Within PBEsol, monoclinic Bi$_{4}$Pt$_{3}$Te$_{2}$ [P2$_{1}$] is found to have a volume of 24.9 Å³/atom. Within r2SCAN, monoclinic TaHf$_{5}$N$_{3}$ [C2/m] is found to have a volume of 15.0 Å³/atom. A neutral Pd vacancy in tetragonal Pd$_{2}$Rh [I4/mmm] was studied in r2SCAN, where its change of the net moment by a vacancy equals -0.73 μB. Within RPBE, the tetragonal Ni$_{5}$Fe$_{4}$(109) surface [I4/mmm] (slab: large) is found to have an adsorption energy of O by RPBE of -0.334 eV. Within r2SCAN, hexagonal Ti$_{2}$Ge [P$\bar{6}$2m] is found to have an elongation of the equilibrium shape of 1, a flatness of the equilibrium shape of 1.12, a mean surface energy of the equilibrium shape of 2.054 J/m², a formation energy of a 5 nm particle of -0.411 eV per atom and a sphericity of the equilibrium shape of 0.96. Measurements on ZnEuGe (P63/mmc) find a saturation moment per atom of 2.333 μB (hexagonal ZrBeSi-type, single crystal, in a saturating field, 1.8 K, SQUID magnetometry). hexagonal ZnEuGe [P6$_{3}$/mmc] was studied in r2SCAN+rVV10, where its largest atomic moment equals 6.80 μB, its magnetisation equals 1.22 T, its size of the spin polarisation at Fermi level equals 95 % and its lead of parallel spins over the best other order equals 36 meV per magnetic atom. A neutral O vacancy in double perovskite MnNiY$_{2}$O$_{6}$ was studied in r2SCAN, where its change of the net moment by a vacancy equals 0.00 μB. Within PBEsol, a neutral N vacancy in CePt2Be2N [I4/mmm] (N-rich) is found to have a defect formation energy of 2.60 eV. Within r2SCAN, hexagonal GaFe$_{3}$Ta$_{2}$ [P6$_{3}$/mmc] is found to have a bulk modulus of 188 GPa. CaAl2Si2-type BaCd2As2 [P-3m1] (temperature: 300, doping: 20) was studied in a constant relaxation time in r2SCAN with spin-orbit coupling, where its Seebeck coefficient with 10²⁰ electrons per cm³ at 300 K from the bands alone equals -45 μV/K and its Seebeck coefficient with 10²⁰ holes per cm³ at 300 K from the bands alone equals 94 μV/K. La2Mg2Sb3 [C2/m] was studied in r2SCAN+rVV10, where its energy of formation equals -0.99 eV/atom. the orthorhombic Nb$_{14}$Ba$_{4}$O$_{23}$(010) surface [Cmmm] was studied in r2SCAN, where its surface energy equals 1.18 J/m2. orthorhombic Ba$_{2}$AsS$_{3}$I [Pnma] was studied in r2SCAN+rVV10, where its density equals 4.53 g/cm³, its energy above competing phases equals -45 meV/atom and its cohesive energy equals 4.28 eV/atom. Within r2SCAN, FeCo4Ga [P3m1] is found to have a net moment of 1.64 μB/atom. triclinic In$_{16}$Sr$_{15}$GeO$_{40}$ [P1] was studied in r2SCANh, where its net moment equals 0.00 μB/atom. Within r2SCAN+rVV10, LiCu2PSe4 [Pmn21] is found to have a net moment of 0.00 μB/atom. Within RPBE, the hexagonal NiErAs(10$\bar{1}$4) surface [P6$_{3}$/mmc] is found to have an adsorption energy of whole N2 in RPBE of -0.78 eV. the tetragonal VZrSi(111) surface [P4/nmm] was studied in the study of adsorption in HSE06 (starting from r2SCAN's structures), where its adsorption energy of O by HSE06 equals -2.534 eV. Within r2SCANh, monoclinic Sc$_{7}$Au$_{8}$MnS$_{16}$ [C2/m] is found to have an energy of formation of -1.33 eV/atom. Within r2SCAN+rVV10, orthorhombic ZnLa$_{4}$Te$_{3}$ [Cmmm] is found to have a volume of 33.0 Å³/atom. Within r2SCAN, Na2Si2O5 [Pna21] is found to have a depth of the self-trapped hole's level of 2.55 eV and a hole self-trapping energy of 1.09 eV. Within the study of a defect (r2SCAN, against HSE06's band edges), interstitial Cl in Sr3Ga3SbSi2O14 [P321] is found to have a defect's formation energy in mid-gap, under the growth that favours it of 3.29 eV and a mid-gap cost of interstitial Cl from its element of 2.09 eV. As measured, Fe2CoSi (F-43m) has a saturation moment per atom of 1.3 μB (polycrystal, 1.8 K, SQUID magnetometry). Within r2SCAN, Fe2CoSi [P4/nmm] is found to have a net moment of 1.43 μB/atom. The (11-20) surface of MnCo3Ge2 [P-3m1] was studied in r2SCAN, where its surface energy equals 1.61 J/m2.